Calculated properties

At the GGA-PBEsol level, the (100) surface plane of BiZnCaF (#129) (4.2 Å thick) shows a conduction band minimum below the vacuum level of 2.90 eV. Experiment gives In0.5Ga0.5N (alloy, wurtzite, P63mc) a band gap of 1.75 eV (film, 295 K, optical absorption). At the HSE06@PBE level, GaInN2 (#156) shows a calculated bandgap energy of 1.37 eV. At the PET-OMAD-S (machine-learned potential) level, GaAlScN3 (#15) shows a ΔHf of -1.15 eV per atom. At the r2SCAN+rVV10 level, epsilon-Ag3Sn (Pmmn) shows a DOS within ~0.2 eV of EF of 0.278 states/eV per atom. At the LAK level, SiGe3C2O2S2 (#1) (remark: doubtful: it includes the strain energy of another functional's geometry) shows an E_mix (ref. Ge2COS and Si2COS, both Cc) of -10.98 meV atom⁻¹. At the LDA level, a neutral Ge interstitial in GeSb2Te4 (R3m) (28-atom cell, from the pure elements) (remark: doubtful: it includes the strain energy of another functional's geometry) shows a formation enthalpy of 1.38 eV. When HfN (Fm-3m) is measured, the Debye temperature is 421 K (B1, calorimetric, computed per mole of metal atoms only, low-temperature specific heat). According to PET-OMat-S (machine-learned potential), rock-salt hafnium mononitride has a polycrystalline longitudinal sound velocity of 5.631 km s⁻¹, a transverse wave speed cT in a polycrystalline solid of 3.140 km s⁻¹ and a Debye characteristic temperature from elastic data of 459.1 K. According to GGA-PBEsol, the (100) surface of In2GaSb3 (Imm2) (4.5 Å film) has a conduction band minimum below the vacuum level of 3.81 eV. According to BLYP, a neutral O vacancy (site 1 of 5) in K2TaNbO6 (Pm) (30-atom cell) (remark: doubtful: the moment doesn't fit the electron count, so bands are partly filled on this k-mesh) has a total spin magnetic moment of the cell of 0.691 μB and a maximum local spin moment of 0.190 μB. At the LDA level, the (110) surface plane of zinc-blende mercuric selenide (4.3 Å thick) shows a conduction band minimum below the vacuum level of 4.52 eV. At the rev-vdW-DF2 level, substitutional Sb on the Ta site in TaZrTe4 (#164) (substituted fraction x = 1/4) shows a unit-cell parameter a of 3.923 Å, a lattice constant c of 13.19 Å, a ⟨dNN⟩ (dopant site, 6-fold coordination) of 2.962 Å and an atomic volume change ΔΩ/Ω0 of 4.548 %. Experimentally, unstrained BP (adamantine, F-43m) has a band gap of 2.0 eV (300 K). According to LDA, BP (Imm2) (under -1.2% of biaxial strain in the (110) plane) has a calculated widest gap in the density of states around EF of 1.038 eV and a calculated E_LUMO − E_HOMO of 1.038 eV. At the LDA level, the (100) surface plane of Au5Mn2 (#12) (13.5 Å thick) shows a calculated bandgap energy of 0.00 eV. According to LAK, a neutral Si-on-Sn antisite defect in GeSi3C3Sn (#156) (32-atom host supercell, chemical potentials taken from the elemental phases) (remark: doubtful: it includes the strain energy of another functional's geometry) has a formation enthalpy of -2.19 eV. According to MACE-MPA-0+D3(BJ) (machine-learned potential), Hf12As2S19Se3 (#1) (pair in the close arrangement) has a pair binding energy (negative = bound) of -0.731 eV. At the r²SCAN level, As substituting for Ge in Si3C2Ge (C2) (25% As) shows a calculated widest gap in the density of states around EF of 0.386 eV and a calculated E_LUMO − E_HOMO of 0.000 eV.